First-principles data

PBE run on Cr2MoSi6 (C222, no. 21), neutral silicon vacancy (next to 2 Cr, 3 Mo and 5 Si), pure-element reservoirs, 36-atom supercell finished: E_form = 1.54 eV
PET-OMAD-S (machine-learned potential) run on ordered In0.5Ga0.5As (R3m, no. 160), (11-20) surface, 4.2 Å thick finished: γ_surf = 0.47 J m-2
PBE+rVV10L run on PtNiAl2 (Pmn21), (100) surface, 6.2 Å film finished: electron work function = 4.75 eV
r2SCAN run on 1T-TiSe2 (P-3m1), Nb substituting for Ti, under -3.6% of biaxial strain in the (0001) plane, 1 in 9 finished: N(E) within ~0.4 eV of E_F = 0.327 states/eV per atom
PBEsol run on thortveitite-type magnesium pyroarsenate, (110) surface, 10.2 Å thick finished: electron affinity χ = 4.19 eV
PBEsol run on TiSiO4 (titanium orthosilicate) (Cmmm, no. 65), (010) surface, 9.5 Å thick (remark: doubtful: it includes the strain energy of another functional's geometry) finished: γ_surf = 1.25 J m-2
PBE run on ordered CdSe0.25S0.75 (Pm-3m, no. 221) finished: Debye temperature from elastic constants = 277.1 K
PBE run on VNbO4 (I41md) finished: net spin moment = 0.33 μB per atom
LAK run on Pb2TeO5 (C2/c), neutral O vacancy (site 2 of 3), 32-atom cell, from the pure elements (remark: doubtful: it includes the strain energy of another functional's geometry) finished: E_form = 2.47 eV
PET-OMat-S (machine-learned potential) run on Ga2AlAs2Sb (Cm) (remark: without LO-TO splitting) finished: highest-frequency Γ mode without LO–TO splitting = 338 cm^-1
PBE run on Cu3InO2 (P2, no. 3), (100) surface, 13.7 Å thick finished: average nearest-neighbor distance ⟨d_NN⟩ = 1.923 Å, extent of the slab's atomic coordinates along the surface normal = 12.11 Å, shortest interatomic distance = 1.815 Å
PET-MAD-S 1.6+D3(BJ) (machine-learned potential) run on ordered Zr0.5Ti0.5PtSi (Pmn2_1, no. 31) finished: volume per atom = 15.4 A^3/atom
SevenNet-l3i5 (machine-learned potential) run on CdMnSSe (R3m) (remark: not the ground state) finished: single-crystal elastic constant C44 = 25.91 GPa, polycrystalline Poisson's ratio ν (Hill average) = 0.317, longitudinal wave velocity of the polycrystalline aggregate = 4.296 km/s, v_t (polycrystal) = 2.223 km/s, Debye temperature from elastic constants = 269.5 K
SCAN run on Li2F (P-3m1, no. 164), oxygen-for-fluorine substitution, 1/9 substitution finished: N(E) within ~0.4 eV of E_F = 0.110 states/eV per atom
r²SCAN+rVV10 run on IrRuBr6 (P-31m, no. 162), iodine-for-bromine substitution, 1/18 substitution finished: N(E) within ~0.4 eV of E_F = 0.330 states/eV per atom
LDA run on ordered Ga0.2Al0.8As (Imm2, no. 44), (100) surface, 4.0 Å thick finished: calculated electronic band gap = 1.79 eV
SevenNet-l3i5 (machine-learned potential) run on In2Ni (I4/mcm, no. 140), (101) surface, 8.4 Å thick finished: γ_surf = 0.55 J m-2
PBEsol run on CaLi2Si (P4/mmm, no. 123), (110) surface, 7.5 Å thick (remark: doubtful: it includes the strain energy of another functional's geometry) finished: γ_surf = 0.44 J m-2
PBEsol run on ZnSiO3 (zinc metasilicate) (C2/m, no. 12), (001) surface, 5.5 Å thick finished: average nearest-neighbor distance ⟨d_NN⟩ = 1.770 Å, extent of the slab's atomic coordinates along the surface normal = 4.132 Å, shortest interatomic distance = 1.705 Å
PBE run on CoSnO3 (cobalt metastannate) (R-3, no. 148) finished: density ρ = 6.397 g/cm3, average nearest-neighbor distance ⟨d_NN⟩ = 2.062 Å, unit-cell parameter a = 5.348 Å, unit-cell edge length c = 14.19 Å, average bond length from Sn to its 6 closest atoms = 2.115 Å
PBEsol run on Y2PCl3 (P4/mmm, no. 123), tellurium-for-phosphorus substitution, 1/4 substitution finished: unit-cell parameter a = 5.558 Å, unit-cell edge length c = 5.224 Å, mean dopant–neighbour distance over the 4 closest atoms = 2.954 Å, relative change in volume per atom = 3.096 %
PBE run on SnGe3Si3 (Imm2, no. 44), neutral tin vacancy (next to 2 Ge and 2 Si), simulation box of 28 atoms finished: average outward displacement of the defect's nearest neighbors = -0.256 Å, max. displacement of host atoms = 0.371 Å
HSE06@PBE run on alpha-germanium monoselenide, two-dimensional crystal, 4 monolayers finished: electron affinity χ = 3.51 eV [experimental value: GeSe (Pnma): electron affinity = 4.27 eV (ionisation energy less the band gap)]
r²SCAN+rVV10 run on CrO3 (chromium(VI) oxide) (Ama2, no. 40), neutral oxygen vacancy (site 3 of 3), simulation box of 32 atoms finished: average outward displacement of the defect's nearest neighbors = -0.483 Å, max. displacement of host atoms = 1.911 Å
PBE run on NbPS (Immm), (001) surface, 6.0 Å film finished: electron work function = 5.06 eV
LDA run on NbC (niobium(IV) carbide) (F-43m, no. 216), (110) surface, 8.6 Å thick finished: N(E) within ~0.2 eV of E_F = 0.408 states/eV per atom
TPSS run on Hf5CN4 (R-3m) (remark: doubtful) finished: N(E) within ~0.4 eV of E_F = 0.258 states/eV per atom
PBEsol run on SiC (silicon carbide) (R3m, no. 160) finished: unit-cell parameter a = 3.081 Å, unit-cell edge length c = 31.04 Å, density ρ = 3.130 g/cm3, average nearest-neighbor distance ⟨d_NN⟩ = 1.818 Å, shortest interatomic distance = 1.605 Å [experimental value: SiC (alpha, P63mc): density = 3.15 g/cm³ (single crystal, whisker, from specific gravity)]
PBE run on CuLiO (I4/mmm, no. 139), (110) surface, 6.0 Å thick finished: average nearest-neighbor distance ⟨d_NN⟩ = 1.892 Å, extent of the slab's atomic coordinates along the surface normal = 4.053 Å, shortest interatomic distance = 1.847 Å
PBEsol run on NiCu3 (Pmmm), (110) surface, 4.1 Å film (remark: doubtful) finished: N(E) within ~0.2 eV of E_F = 0.695 states/eV per atom
HSE06 run on Pb2SSe (R-3m) finished: calculated largest eigenvalue gap in the neighborhood of the Fermi level = 0.730 eV, calculated occupied-unoccupied gap = 0.730 eV [experimental value: PbS0.5Se0.5 (alloy, Fm-3m): band gap = 0.33 eV (300 K)]
PBEsol+D3(BJ) run on KBiS2 (potassium bismuth sulfide) (R-3m, no. 166), (11-20) surface, 6.2 Å thick finished: valence band maximum below the vacuum level = 4.18 eV